DFT results

formula & symmetry & system & functional & remark & mean atomic volume [Å^3/atom] & observed \\
\hline
CdPtF$_6$ & R-3 & - & GGA-PBEsol & - & 14.0 & volume = 13.82 Å³/atom (diffraction) \\
Heusler NbRu$_2$Al & - & +0.8% axial strain in the [001] direction & HSE & - & 14.4 & unstrained NbRu2Al (Fm-3m): volume = 14.43 Å³/atom (diffraction) \\
CaLaPd$_2$As$_2$ & P-3m1 & +3.6% axial strain in the [11-20] direction & PET-OMat-S (machine-learned potential) & - & 22.5 & - \\
CsNdS$_2$ & P6$_3$/mmc & - & r²SCAN & - & 31.2 & - \\
phi-AgIn2 & I4/mcm & - & GGA-PBEsol & - & 21.8 & volume = 22.17 Å³/atom (diffraction) \\
BaHgIn3 & I-4m2 & - & HSE & - & 29.8 & - \\
K2NiF4-type C2S & - & +1.6% axial strain in the [110] direction & MACE-MPA-0+D3(BJ) (machine-learned potential) & - & 10.8 & unstrained Ca2SiO4 (P21/c): volume = 12.32 Å³/atom (diffraction) \\
MnFe$_2$Ni & I4/mmm & - & r²SCAN & doubtful: it relaxed to a cell whose proportions differ from the given one's by over 8% & 12.1 & - \\
ZnTe & P63mc & - & PET-OMAD-S (machine-learned potential) & - & 28.0 & ZnTe (F-43m): volume = 28.08 Å³/atom (diffraction) \\
YNiB$_2$ & Amm2 & +2.25% axial strain in the [100] direction & HSE & - & 13.8 & - \\
ZrSSe & Pnma & - & PET-OMAD-S (machine-learned potential) & - & 20.8 & - \\
Mg$_6$Pd$_2$Zn & P-3m1 & - & HISS & - & 18.0 & - \\
3R-copper(I) aluminate & - & - & GGA-PBEsol & - & 9.9 & volume = 10.04 Å³/atom (diffraction) \\
GaAlAsSb & Pmm2 & -1.5% biaxial strain in the (001) plane & GGA-PBEsol & - & 25.4 & - \\
LaAuO$_2$ & R-3m & - & SevenNet-l3i5 (machine-learned potential) & - & 19.8 & - \\
CaO$_6$PbSrZr & R3 & uniaxially strained by +1.6% along [1-100] & r2SCAN+rVV10 & - & 14.0 & - \\
VW$_2$C$_2$N & Amm2 & - & SOGGA & - & 9.7 & - \\
In$_3$AlP$_4$ & Pmm2 & - & GGA-PBEsol & - & 24.0 & - \\
InAl2SeS2 & C2/m & - & rVV10 & - & 25.2 & - \\
NaBe$_4$As$_3$ & R-3m & - & rVV10 & - & 16.4 & - \\
orthorhombic silicon disulfide & - & - & PET-OMat-S+D3(BJ) (machine-learned potential) & - & 23.8 & volume = 24.65 Å³/atom (diffraction) \\
GePb$_2$Si$_2$C$_4$Sn & P1 & - & r2SCANh & - & 16.0 & - \\
wurtzite cadmium selenide & P6$_3$mc & under biaxial strain of +0.5% in the (10-10) plane & r²SCAN & - & 29.0 & unstrained CdSe (P63mc): volume = 28.05 Å³/atom (diffraction) \\
MgV$_2$S$_6$ & C2/m & - & r²SCAN & - & 23.1 & - \\
ZrRh$_2$Cu & P4/mmm & - & r²SCAN & - & 14.8 & - \\
CsLiSe & P4/nmm & - & TM & - & 28.0 & - \\
CdZn$_3$S$_3$Te & P3m1 & external pressure of 0.5 GPa & MACE-MPA-0 (machine-learned potential) & - & 23.8 & - \\
TiGe & P4/mmm & - & LDA & - & 14.9 & - \\
Sc$_2$Cu$_3$Ga & R-3m & - & r2SCAN+D3(BJ)-ATM & - & 15.1 & - \\
Cd$_2$Hg$_2$ZnSe$_5$ & Cm & under biaxial strain of +1.5% in the (001) plane & PET-OMAD-S (machine-learned potential) & - & 27.4 & - \\
NaTaO$_2$ & P6$_3$/mmc & - & LDA & - & 10.5 & - \\
MoAu & Pmmn & - & r²SCAN & - & 16.6 & - \\